| Crystal | Symmetry | System | Functional | Remark | Result | expt. |
|---|---|---|---|---|---|---|
| Na11AgAl4F24 | R3 | (0001) surface | DFT (r2SCAN) | - | E_surf 0.46 J/m^2 | - |
| Bi₂Mg₂Ca | P3̄m1, #164 | - | r²SCAN+rVV10 | - | bulk modulus 40 GPa | bulk modulus 37 GPa (synchrotron XRD in a diamond anvil cell) |
| SnAuNi₂Sc₃Sb₂(0001) | P3m1, #156 | no spin | DFT (r2SCAN) | may be polar | E_surf 1.39 J/m^2 | - |
| RuCo₂VTaTiCaSb₄ | R3m, #160 | temperature: 300 | DFT (r2SCAN) | - | max. principal κL (300 K, BTE, r2SCAN) 8.72 W/(m·K); r2SCAN-BTE orientationally averaged lattice thermal conductivity at 300 K in the isotopically pure limit 6.98 W/(m·K); proportion of heat-carrying phonon scattering due to four-phonon interactions in an r2SCAN BTE calculation at 300 K 3.6 %; phonon mean free path at 50% cumulative lattice thermal conductivity at 300 K (BTE, r2SCAN) 44.5 nm; phononic thermal conductivity κph parallel to the crystallographic a axis at 300 K from the BTE at the r2SCAN level 8.72 W/(m·K); lattice thermal conductivity along the b axis at 300 K (BTE, r2SCAN) 8.72 W/(m·K) | - |
| Sr4Dy4AgCu2AuTe6Se6 | Pm | - | r²SCAN+rVV10 | - | decomposition energy ΔEd (compound minus competing phases) 5 meV/atom | - |
| SnCd₃Na₂O₆ | P3₁12, #151 | - | DFT (r2SCAN) | - | ρ 6.64 g/cc; decomposition energy ΔEd (compound minus competing phases) 33 meV/atom; cohesive energy 3.70 eV atom⁻¹ | - |
| CoNaGe₂O₆ | P3̄1m, #162 | temperature: 300 | Boltzmann equation in PET-MAD, on a structure that the potential relaxed and DFT didn't | - | relative coherence contribution to the lattice thermal conductivity at 300 K (BTE, machine-learned potential) 2.85 %; fraction of the scattering of heat-carrying phonons arising from four-phonon (4ph) processes at 300 K in a Boltzmann transport calculation with a machine learning interatomic potential (MLIP) 11.2 %; MLIP-BTE mean free path Λ50 at 50% thermal conductivity accumulation at 300 K 33.5 nm; BTE-calculated a-axis lattice thermal conductivity κL at T = 300 K using a machine learning potential (MLP) 21.10 W/(m·K); phononic thermal conductivity κph parallel to the crystallographic b axis at 300 K from the BTE with a machine learning potential (MLP) 21.10 W/(m·K); κL along c at 300 K (MLIP-BTE) 1.88 W/(m·K) | - |
| SnLi₃Sb₃Te₆Se | R3, #146 | - | DFT (r2SCAN) | - | volume per atom 29.0 Å3/atom | - |